Simulation summary

Measurements on NiNb3S6 (P6322) find a volume of 17.12 Å³/atom (diffraction). With DFT (r2SCAN), we obtain for NiNb3S6 (space group P6_322) a volume of 17.4 Å³ per atom.